DFT results

Formula & Space group & System & Functional & Remark & Result & measured \\
\hline
rock salt columbium carbide & Fm-3m, No. 225 & - & PET-OMat-S (machine-learned potential) & - & volume 11.4 Å³/atom & volume = 11.16 Å³/atom (diffraction) \\
IrAg6Co5 & P3m1, No. 156 & - & PET-OMat-S (machine-learned potential) & - & lowest optical phonon at the zone centre (negative if imaginary) 19.03 cm⁻¹ & - \\
MnZrC & I-4m2, No. 119 & - & PBEsol & - & formation energy -0.10 eV/atom & - \\
tantalum monophosphide & P-6m2, No. 187 & - & PET-OMat-S (machine-learned potential) & without LO-TO splitting & highest zone-center phonon frequency 365 cm-1 & TaP (I41md): highest zone-centre phonon = 411 cm⁻¹ (single crystal, Raman at room temperature) \\
As3Sb & Pm, No. 6 & pressure: 2 GPa & PBEsol & - & lowest optical phonon at the zone centre (negative if imaginary) 61.61 cm⁻¹ & - \\
Al2TiLaO6 & Imm2, No. 44 & - & r2SCAN & - & net magnetic moment 0.10 μB/atom & - \\
BiSb3Se2Te4 & Cm, No. 8 & (001) plane strained biaxially by -1.6% & PBEsol & - & lattice constant a 19.76 Å; lattice constant b 4.139 Å; lattice constant c 7.365 Å; density 6.884 g/cm³; mean distance to the nearest neighbour 2.950 Å; shortest distance from Se to its first shell of neighbours 2.806 Å & - \\
ZnCo3F8 & P2/m, No. 10 & uniaxial strain ε = -1.5% along [010] & PET-OMat-S (machine-learned potential) & - & energy relative to the unstrained cell 0.971 meV/atom; uniaxial stress, positive in tension -1.691 GPa & - \\